| compound | space group | case | theory | remark | result | experiment |
|---|---|---|---|---|---|---|
| tetragonal Au₄SnSb | P4/mmm | - | r²SCAN | - | density 13.98 g/cm³; mean distance to the nearest neighbour 2.760 Å; lattice constant a 3.830 Å; lattice constant c 8.322 Å; mean distance from the Au site to its 10 nearest neighbours 2.989 Å | - |
| AlB2-type HfB₂ | P6/mmm | +1.5% biaxial strain in the (10-10) plane | OFR2 | - | calculated band gap 0.00 eV | unstrained HfB2 (P6/mmm): band gap = 0 eV (a metal, no gap) |
| NbNi | Pmma | - | r²SCAN | - | density of states within about 0.2 eV of the Fermi level 1.056 states/eV per atom; mean Fermi velocity 3.137 10⁵ m/s; Drude plasma energy (mean over directions) 5.405 eV; resistivity times mean free path, ρλ (mean over directions) 7.367 10⁻¹⁶ Ω m² | - |
| tetragonal FeCu₂In₄ | I4/mmm | - | HSE06 | not the ground state | net moment 0.36 μB per atom | - |
| rhombohedral MgVI₄ | R-3m | +3.6% uniaxial strain along [11-20], other dimensions held | r²SCAN+D3(BJ) | - | lowest optical phonon at the zone centre (negative if imaginary) 15.98 cm⁻¹ | - |
| GaPO4 | C2221 | - | PET-OMAD-S (machine-learned potential) | - | volume 14.2 Å³ per atom | volume = 13.89 Å³/atom (diffraction) |
| tetragonal Ca₂PdIn | P4/mmm | - | PET-MAD-S 1.6 (machine-learned potential) | - | volume 24.7 Å³ per atom | - |
| rhombohedral ordered Ta₁.₅Nb₀.₅V₃Al | R3m | - | PET-OMat-S (machine-learned potential) | - | transverse speed of sound in a polycrystal 2.673 km/s; elastic Debye temperature 359.6 K | - |
| monoclinic Cu₂CdSiSTe₂Se | Cm | - | HSE06 | - | mean distance from Te to its 4 nearest neighbours 2.618 Å; mean distance from Se to its 4 nearest neighbours 2.514 Å | - |
| triclinic NaGe₂H₃O₅ | P1 | - | r²SCAN | - | density 2.810 g/cm³; mean distance to the nearest neighbour 1.394 Å; lattice constant a 3.065 Å; lattice constant b 6.136 Å; lattice constant c 7.904 Å; mean distance from the Na site to its 4 nearest neighbours 2.270 Å | - |
| L12 Pd₃Sn | Pm-3m | +3% biaxial strain in the (110) plane, other dimensions held | vdW-DF3-opt1 | without LO-TO splitting | top optical phonon 193 cm⁻¹ | - |
| tetragonal YInSbAsO₈ | I-4m2 | - | r²SCAN | - | hole mass (harmonic mean over directions) 1.893 m_e | - |